First-principles data

compound & symmetry & measured & method & remark & result \\
\hline
alpha-CuV2O6 & P-1 & ordered moment 0.7 μB (triclinic, for Cu, 0 K, powder neutron diffraction with NMR extrapolation) & r²SCAN+U+rVV10 & - & maximum atomic magnetic moment μ_max 0.71 μB; saturation magnetisation μ_0M_s 0.00 T; energy of the lowest non-ferromagnetic order relative to the ferromagnetic state -6 meV per magnetic atom \\
Ba1 Cu1 La1 O5 Sm1 & Cmmm & - & r²SCAN+U & 4f moments left out; the magnetic order is undecided & maximum atomic magnetic moment μ_max 0.63 μB; saturation magnetisation μ_0M_s 0.09 T; energy of the lowest non-ferromagnetic order relative to the ferromagnetic state 0.0 meV per magnetic atom \\
Cd3 Ti4 & I4/mmm & - & DFT-PBEsol & - & maximum atomic magnetic moment μ_max 0.51 μB; saturation magnetisation μ_0M_s 0.00 T; unsigned degree of spin polarisation at EF 0.00 %; energy of the lowest non-ferromagnetic order relative to the ferromagnetic state -7 meV per magnetic atom \\
B1 Fe1 Si1 & C2/m & - & DFT (r2SCAN) & - & maximum atomic magnetic moment μ_max 1.08 μB; saturation magnetisation μ_0M_s 0.00 T; unsigned degree of spin polarisation at EF 0.00 %; energy of the lowest non-ferromagnetic order relative to the ferromagnetic state -43 meV per magnetic atom \\
UNbC2 & R-3m & - & DFT (r2SCAN) & - & maximum atomic magnetic moment μ_max 1.14 μB; saturation magnetisation μ_0M_s 0.00 T; unsigned degree of spin polarisation at EF 0.00 %; energy of the lowest non-ferromagnetic order relative to the ferromagnetic state -27 meV per magnetic atom \\
Ca5Si2Sb & I4/mcm & - & DFT (r2SCAN) & the magnetic order is undecided & maximum atomic magnetic moment μ_max 0.05 μB; saturation magnetisation μ_0M_s 0.05 T; unsigned degree of spin polarisation at EF 13 % \\
CuMg7O8 & P4/mmm & - & r²SCAN+U & the magnetic order is undecided & maximum atomic magnetic moment μ_max 0.62 μB; saturation magnetisation μ_0M_s 0.00 T \\
SrLaMgRuO6 & Pc & - & DFT (r2SCAN) & - & maximum atomic magnetic moment μ_max 1.54 μB; saturation magnetisation μ_0M_s 0.00 T; energy of the lowest non-ferromagnetic order relative to the ferromagnetic state -30 meV per magnetic atom \\
Mo5 Ti1 V6 & P3m1 & - & DFT (r2SCAN) & the magnetic order is undecided & maximum atomic magnetic moment μ_max 1.26 μB; saturation magnetisation μ_0M_s 0.13 T; unsigned degree of spin polarisation at EF 18 %; energy of the lowest non-ferromagnetic order relative to the ferromagnetic state -1 meV per magnetic atom \\
O10 U2 Y3 & C2/m & - & DFT (r2SCAN) & the magnetic order is undecided & maximum atomic magnetic moment μ_max 0.49 μB; saturation magnetisation μ_0M_s 0.06 T; energy of the lowest non-ferromagnetic order relative to the ferromagnetic state 0.0 meV per magnetic atom \\
GdAl2 & Fd-3m & saturation moment per atom 2.33 μB (C15) & DFT (r2SCAN) & - & maximum atomic magnetic moment μ_max 7.34 μB; saturation magnetisation μ_0M_s 1.44 T; unsigned degree of spin polarisation at EF 9 %; energy of the lowest non-ferromagnetic order relative to the ferromagnetic state 21 meV per magnetic atom \\
Sr4 Zn1 & Cmcm & - & DFT (r2SCAN) & - & maximum atomic magnetic moment μ_max 0.07 μB; saturation magnetisation μ_0M_s 0.00 T; unsigned degree of spin polarisation at EF 0.00 %; energy of the lowest non-ferromagnetic order relative to the ferromagnetic state -4 meV per magnetic atom \\